Calculated properties

## K4NaAlO4 (I222)
HSE06 results
calculated band-gap energy: 4.00 eV

## NbNi3 (Pmmn)
PBE results
crystal density: 9.01 g/cm3
E_compound − E_competing phases: -117 meV per atom
atomisation energy per atom: 5.63 eV/atom
density of states at the Fermi energy: 0.69 per eV per atom

## system CH3Cl
PBE-D3 results
magnitude of the lattice energy: 33.9 kJ/mol
molar volume: 36.2 cm³/mol
ρ_calc: 1.40 g/cm3

## HfH2P2O6 (No. 147)
r²SCAN+rVV10 results
volume: 12.2 Å^3/atom

## CN|Ge3|NC at +0.35% strain with 20×10¹² electrons per cm²
r2SCAN results
Stark shift ΔEg: -25 meV

## SrZn2P2 (P-3m1)
HSE06 results
calculated minimum direct band gap: 1.79 eV
measured: smallest direct gap 1.89 eV (powder, diffuse reflectance)

## B2 MgLi (No. 221), face: (1 0 0)
r2SCAN results
mean surface energy of the equilibrium morphology: 0.72 J m⁻²
fractional area of the dominant set of symmetry-equivalent faces on the Wulff polyhedron: 49 %
Wulff shape flatness: 1
elongation ratio of the Wulff shape: 1
Wulff shape sphericity Ψ: 0.96
E_f of a 5 nm nanoparticle: 0.060 eV/atom

## chalcopyrite NaPN2
r2SCAN results
net magnetization: 0.00 μB per atom